HSE06 hybrid DFT run on Na2CdZn3AlGaSe8 [P1] finished: ΔHf = -0.9 eV/atom
r2SCANh+SOC run on Ra2ScBiO6 [Fm-3m, cubic] finished: calculated direct band gap = 3.060 eV
HSE06 hybrid DFT run on Sr4Ir2Pt2C3N [Fmmm, orthorhombic] finished: ΔHf = -0.3 eV/atom
rVV10 run on V3CrSe8 [P-3m1, trigonal] (remark: doubtful: the run may have ended in a false, metastable or unconverged electronic or spin state) finished: spin polarisation near the Fermi level = 40.42 %
HSE06 hybrid DFT run on NiAs-type NbS [P63/mmc], +2% uniaxial strain along [1-100], other dimensions held finished: softest optical mode frequency at q = 0 (negative if unstable) = 144.5 1/cm
GGA-PBEsol run on Zn5Se4Te [I-4m2], -2% biaxial strain in the (100) plane finished: V/N = 23 A^3/atom
TM run on NbPt2Al3 [P4/mmm, tetragonal] finished: near-Fermi-level density of states (DOS, window half-width ≈ 0.2 eV) = 0.426 states/eV per atom
HSE06 hybrid DFT run on MgAs2O6 [P-31m], -0.8% uniaxial strain along [11-20] finished: calculated E_gap = 5.5 eV
GGA-PBEsol run on HfO2 [Pca21, orthorhombic], [100] axis strained uniaxially by +1% finished: V/N = 11 A^3/atom; vs experiment: unstrained HfO2 (P21/c): volume 11.53 Å³/atom (diffraction)
GGA-PBEsol run on Mn4Pd3Pt [P4/mmm, tetragonal] (remark: not the ground state) finished: ΔHf = -0.1 eV/atom
GGA-PBEsol run on TiHg [Pmma, orthorhombic], fixed TiAu cell finished: softest optical mode frequency at q = 0 (negative if unstable) = 74.23 1/cm
mTASK run on SnSi3O8 [C2/m, monoclinic] finished: calculated E_gap = 5.5 eV
r2SCAN meta-GGA run on CrNb2CN2 [Immm], +3% biaxial strain in the (010) plane finished: V/N = 11 A^3/atom
GGA-PBEsol run on IrGa [P63/mmc] (remark: without LO-TO splitting) finished: highest Γ-point phonon frequency = 224 1/cm
PET-OMat-S (machine-learned potential) run on HfNbFe [Imma, orthorhombic] finished: softest optical mode frequency at q = 0 (negative if unstable) = 66.82 1/cm
PET-MAD-S 1.6 (machine-learned potential) run on NaLiAgAs [F-43m] finished: polycrystalline shear modulus in the Voigt-Reuss-Hill approximation = 16.74 GPa, Hill Young's modulus EH = 44.80 GPa, single-crystal elastic constant C11 = 57.37 GPa, single-crystal elastic constant C12 = 40.68 GPa, single-crystal elastic constant C44 = 26.59 GPa, νH = 0.339
rVV10 run on tetradymite (Bi2Te2S), [11-20] axis strained uniaxially by -1% finished: ΔE vs. the undeformed cell = 0.564 meV atom⁻¹, uniaxial stress (tension positive) = -0.549 GPa
r2SCAN meta-GGA run on SrZn2Ag3 [P6/mmm, hexagonal] finished: calculated E_gap = 0.0 eV
MACE-MPA-0 (machine-learned potential) run on Ga5AlAs4Sb2 [Pmm2], on the lattice of Ga5AlP4Sb2 finished: softest optical mode frequency at q = 0 (negative if unstable) = 42.13 1/cm
GGA-PBEsol run on MgCd2Zn3Te6 [Pmm2] (remark: without LO-TO splitting) finished: highest Γ-point phonon frequency = 287 1/cm
PET-MAD-S 1.6 (machine-learned potential) run on Cs2CaMgAs2 [P-4m2] finished: B0 = 23 GPa
GGA-PBEsol run on stannite CuZn2InS4 [I-42m], +0.8% uniaxial strain along [110] finished: ΔE vs. the undeformed cell = 0.328 meV atom⁻¹, uniaxial stress (tension positive) = 0.660 GPa
TM run on PtSi2 [Pnnm] finished: near-Fermi-level density of states (DOS, window half-width ≈ 0.2 eV) = 0.305 states/eV per atom
HSE06 hybrid DFT run on CoSnO2 [P63/mmc] finished: calculated E_gap = 0.0 eV
GGA-PBEsol run on Al2ZrO5 [Cmcm, orthorhombic], (001)-plane biaxial strain: -0.5% finished: ΔE vs. the undeformed cell = 0.534 meV atom⁻¹, mean in-plane stress σ∥ (positive = tensile) = -1.543 GPa
PET-OMat-S (machine-learned potential) run on CuBS2 [I-42d, tetragonal] finished: V/N = 14 A^3/atom
HSE06 hybrid DFT run on Sc2S2O6ClF [Pm] finished: calculated E_gap = 5.3 eV
GGA-PBEsol run on LiY2RuO6 [P21/c, monoclinic] (remark: not the ground state) finished: V/N = 11 A^3/atom
PET-OMat-S (machine-learned potential) run on CoCuAl2 [P4/mmm] finished: single-crystal elastic constant C44 = 112.4 GPa, νH = 0.309, longitudinal acoustic velocity (polycrystalline average) = 6.203 km s⁻¹, polycrystalline shear wave velocity = 3.261 km s⁻¹, elastic-constant Debye temperature TD = 469.4 K
r2SCAN meta-GGA run on Mg2HgZn2Te5 [R3m] finished: electron band mass = 0.11 m_0
rVV10 run on SnGeBi2Se5 [R3m, rhombohedral] finished: ΔHf = -0.3 eV/atom
rVV10 run on skippenite (Bi2Se2Te), shear strain of +2.4% between the [1-100] and [11-20] directions finished: softest optical mode frequency at q = 0 (negative if unstable) = 39.80 1/cm